| compound | space group | system | theory | remark | computed smallest direct gap [eV] | measured |
|---|---|---|---|---|---|---|
| orthorhombic Mg2GeSiN4 | No. 31 | - | HSE06 | - | 3.998 | - |
| hexagonal YH2Cl | No. 191 | (11-20) facet, 3.8 Å film | LDA | - | 2.347 | - |
| trigonal MgCuAs | No. 156 | (11-20) facet, 6.2 Å film | HSE06 | - | 0.833 | - |
| CsTlO2 | R-3m | - | PBEsol | - | 1.271 | - |
| Mg2ZnS2Se | Cmc21 | (110) surface, 6.0 Å film | HISS | - | 4.493 | - |
| heterogenite (HCoO2) | No. 166 | - | HISS | - | 5.336 | - |
| trigonal GaAl3P2As2 | No. 156 | (11-20) facet, 7.9 Å film | r2SCAN+rVV10 | - | 2.051 | - |
| tetragonal Ga2Te5 (digallium pentatelluride) | No. 87 | (101) facet, 15.4 Å film | PBEsol | - | 0.979 | Ga2Te5 (I4/m): smallest direct gap 1.36 eV (film, optical absorption corrected for scattering) |
| cubic Sr2AuSb | No. 225 | (110) facet, 8.2 Å film | PBEsol | doubtful: the gap is so narrow that the bands may be crossed or inverted | 0.241 | - |
| KHBr2 | P63/mmc | (11-20) surface, 5.1 Å film | HSE06 | - | 5.832 | - |
| monoclinic LiP (lithium monophosphide) | No. 14 | (010) facet, 4.9 Å film | HSE06 | - | 0.493 | - |
| MgZn2Se3 | I-4m2 | (100) surface, 10.1 Å film | LDA | - | 1.829 | - |
| tetragonal ScAlN2 | No. 129 | (001) facet, 8.4 Å film | r²SCAN | - | 1.203 | - |
| orthorhombic In2PAs | No. 29 | - | HSEsol | doubtful: the gap is so narrow that the bands may be crossed or inverted | 0.147 | - |
| Sn2Ge3Te5 | Cm | (010) surface, 8.5 Å film | HSE06 | - | 0.913 | - |
| trigonal MgBeZnTe3 | No. 156 | (11-20) facet, 8.5 Å film | r²SCAN | - | 2.850 | - |